Formula	Symmetry	System	Functional	Remark	Result	lab value
Hf3ZrC3N	Cm	neutral N vacancy (next to 3 Hf and 3 Zr), 48-atom cell	HSE12	-	density of states within about 0.4 eV of the Fermi level 0.126 states/eV per atom	-
Hg2SnCdSe4	Pmn21	-	MACE-MPA-0 (machine-learned potential)	-	volume 33.1 Å³ per atom	-
In2Te	C2/m	-	LDA	doubtful: it includes the strain energy of another functional's geometry	energy of formation -0.12 eV per atom	In2Te (phase not stated): formation enthalpy -19 kcal/mol (298 K)
2H-Si	-	Mn_Si, 1 in 72	PBEsol	doubtful	substitution energy 2.26 eV	-
SnPb2SrO	P4/mmm	-	PBEsol	-	energy of formation -0.84 eV per atom	-
B1 ZrN	-	-	PET-OMAD-S (machine-learned potential)	-	volume 11.8 Å³ per atom	volume 11.99 Å³/atom (diffraction)
Fe5Sb4	I4/m	Fe_i^0, 27-atom cell	r2SCAN	-	density of states within about 0.4 eV of the Fermi level 0.591 states/eV per atom; spin polarisation near the Fermi level -23.56 %; net spin moment of the cell 39.37 μB; largest spin moment on one atom 2.765 μB	-
Mo7TaNb	Fmm2	-	PBEsol	-	bulk modulus 261 GPa	-
ScAsTe	P4/nmm	(100)-oriented surface, 5.8 Å film	LDA	doubtful: it includes the strain energy of another functional's geometry	surface energy 1.20 J/m²	-
Ni3ZrGe2	P63/mmc	(10-10)-oriented surface, 3.4 Å film	r2SCAN	-	density of states within about 0.2 eV of the Fermi level 0.788 states/eV per atom	-
CuAg2	P-3m1	Ni_Ag (site 2 of 3), 1 in 24	PBEsol	-	density of states within about 0.4 eV of the Fermi level 0.309 states/eV per atom	-
RhNi3	Pm-3m	(111) surface, 8.2 Å film	PBEsol	doubtful	density of states within about 0.2 eV of the Fermi level 1.777 states/eV per atom	-